In4PAsSb2 (C2); PET-OMat-S (machine-learned potential); volume 32.1 Å3/atom
CH₅NS₂ (Pc), at 4 GPa; rVV10; volume 10.8 Å3/atom
InGa₄PAs₄ (R3m), at 6 GPa; GAM; volume 22.9 Å3/atom
Sc₅Ge₃ (P6₃/mcm), +3% biaxial strain in the (0001) plane; PET-OMAD-S (machine-learned potential); volume 20.4 Å3/atom
CdMoIr₂ (P4/mmm); HSE; volume 15.5 Å3/atom
SnGa₄S₇ (Pc), +1% biaxial strain in the (001) plane; GGA-PBEsol; volume 23.5 Å3/atom [lab value: unstrained SnGa4S7 (Pc): volume 22.91 Å³/atom (293 K, diffraction)]
VMo₂TaTe₈ (P3m1); r²SCAN+rVV10; volume 26.4 Å3/atom
Ca5Se4Te (I4/m); DFT-LDA; volume 25.5 Å3/atom